| formula | space group | case | theory | remark | result | observed |
|---|---|---|---|---|---|---|
| NTeZr2 | Pmm2, No. 25 | (100) biaxial strain, ε = +1.5% | PBE | - | electronic density of states near the Fermi level (within about 0.2 eV) 0.646 states/eV per atom; elastic strain energy 6.588 meV per atom; avg. in-plane stress (+ = tension) 3.751 GPa | - |
| strontium hafnium tin oxide Sr2HfSnO6 | C2/m, No. 12 | +2% biaxial strain parallel to (001), zero out-of-plane strain | HSE06@PBE | - | calculated lowest direct band-gap energy E_dir 5.232 eV | - |
| Sn2N2S | Immm | - | revPBE | - | formation energy from the elements 0.3 eV/atom | - |
| lead selenide PbSe | - | two-dimensional structure, uniaxial strain of +1% in the sheet plane, transverse to the shortest primitive vector | HSE06 | - | electron affinity χ 3.1 eV | - |
| Hg2GeSe4 | I-4 | - | r2SCAN | - | lattice parameter a 5.763 Å; unit cell dimension c 11.48 Å; theoretical density 6.875 g/cm3; average nearest-neighbor distance 2.471 Å; shortest Ge nearest-neighbour distance 2.381 Å; longest center-to-vertex distance in the Ge coordination polyhedron 2.381 Å | a = 5.679 Å (tetragonal, low-temperature modification), density 7.241 g/cm³ (low-temperature tetragonal, 150 K, calculated from lattice parameters, X-ray) |
| cobalt nickel silicide CoNi4Si10 | I4/mmm, No. 139 | (001) biaxial strain, ε = -0.5% | PBE | - | strain along the (001) plane normal 0.775 % | - |
| manganese oxide Mn3O4 | I4_1/amd, No. 141 | - | LDA | not the ground state; doubtful: it relaxed to a cell whose proportions differ from the given one's by over 8% | electronic density of states near the Fermi level (within about 0.4 eV) 0.554 states/eV per atom; spin polarization around the Fermi energy -78.44 %; largest atomic spin magnetic moment 3.370 μ_B | ordered moment 3.25 μB (hausmannite, for Mn, 4.7 K, octahedral B' site) |
| zinc tin oxide ZnSnO3 | C2/m, No. 12 | ε_[001] = +3%, uniaxial | PBE | - | lattice parameter a 12.90 Å; lattice parameter b 3.271 Å; unit cell dimension c 6.360 Å; theoretical density 5.955 g/cm3; average nearest-neighbor distance 1.995 Å; shortest O nearest-neighbour distance 1.938 Å | - |
| AlB5N6 | P31m, No. 157 | - | GFN1-xTB (tight binding) | - | mean atomic volume 7 Å³ per atom | - |
| hafnium zirconium tantalum nitride HfZrTaN3 | P3m1, No. 156 | at 10 gigapascals | PBE | - | electronic density of states near the Fermi level (within about 0.4 eV) 0.353 states/eV per atom | - |
| NiCu intermetallic | Cmmm, No. 65 | - | PBE | - | mean atomic volume 11 Å³ per atom | - |
| h-BN | P6_3/mmc, No. 194 | (0001) biaxial strain, ε = -2% | r2SCAN | doubtful | orientationally averaged effective hole mass (harmonic average) 1.216 m0 | - |
| Mn2SnSi | P-6m2 | - | revTPSS | doubtful: it includes the strain energy of another functional's geometry | formation energy from the elements -0.1 eV/atom | - |
| barium tin titanium oxide Ba2SnTiO6 | Amm2, No. 38 | ε_[010] = +1.5%, uniaxial | PBEsol | - | calculated electronic band gap 2.1 eV | - |
| MnFe5 intermetallic | P2/m, No. 10 | (010) biaxial strain, ε = -0.5% | PET-OMat-S (machine-learned potential) | - | elastic strain energy 0.570 meV per atom; avg. in-plane stress (+ = tension) -1.641 GPa | - |
| GaAlBi2 | P-4m2 | - | optB88-vdW | - | mean atomic volume 34 Å³ per atom | - |
| ZrRuN2 | R-3m | - | PBEsol | - | calculated electronic band gap 0.4 eV | - |
| Al3PAs2 | I-4m2 | -2.25% uniaxial strain along [100] | PBE | - | low-frequency dielectric constant 11 | - |
| tungsten sulfide WS3 | P6/mmm, No. 191 | - | LDA | - | electronic density of states near the Fermi level (within about 0.4 eV) 0.555 states/eV per atom | - |
| TaNbO4 | P21/c | - | PBE | - | electronic density of states near the Fermi level (within about 0.4 eV) 0.752 states/eV per atom | - |
| copper indium tungsten oxide CuInW2O8 | C2/c, No. 15 | - | GLLB-SC | - | calculated electronic band gap 1.8 eV | - |
| TaAsCl | R3m | - | rev-vdW-DF2 | - | mean atomic volume 20 Å³ per atom | - |
| hafnium tungsten telluride HfWTe8 | P422, No. 89 | - | PET-OMat-S (machine-learned potential) | - | formation energy from the elements -0.2 eV/atom | - |
| Al2Ge3Li2O12Si | P1, No. 1 | ε_[100] = +1.6%, uniaxial | rigid-ion Morse (force field) | - | elastic strain energy 1.221 meV per atom; uniaxial stress (+ tensile, − compressive) 2.313 GPa | - |
| zinc blende AlP | F-43m, No. 216 | (001) biaxial strain, ε = +2% | PBEsol | - | low-frequency dielectric constant 11 | unstrained AlP (zincblende, F-43m): static permittivity 9.8 |
| aluminum carbide AlC | P6_3/mmc, No. 194 | - | PBEsol | without LO-TO splitting | maximum zone-center phonon frequency (no LO-TO splitting) 657 cm⁻¹ | - |
| tetragonal PbTiO3 | P4mm | -2% biaxial strain in the (110) plane | PBE | - | strain along the (110) plane normal 0.894 % | - |
| scandium zinc aluminum oxide ScZnAlO4 | R3m, No. 160 | (0001) biaxial strain, ε = -3.6% | rigid-ion Morse (force field) | - | elastic strain energy 29.09 meV per atom; avg. in-plane stress (+ = tension) -12.92 GPa | - |
| GeSe | - | two-dimensional structure | r2SCAN | doubtful: it relaxed to a cell whose proportions differ from the given one's by over 8%; without LO-TO splitting | maximum zone-center phonon frequency (no LO-TO splitting) 246 cm⁻¹ | - |
| Sc2Ta2Al3 intermetallic | P6/mmm, No. 191 | (0001) biaxial strain, ε = +1% | PBE | - | electronic density of states near the Fermi level (within about 0.2 eV) 0.581 states/eV per atom | - |
| wurtzite InP | - | uniaxially strained by +4.5% along [0001], zero transverse strain | PBE0 | - | calculated lowest direct band-gap energy E_dir 1.505 eV | InP (P63mc): band gap 1.42 eV (nanostructure, 300 K, photoluminescence) |
| open-framework Si (Si24) | - | -2.25% biaxial strain parallel to (001), zero out-of-plane strain | PBE | - | minimum optical phonon frequency ω_min at the Γ point (imaginary modes negative) 49.97 cm⁻¹ | - |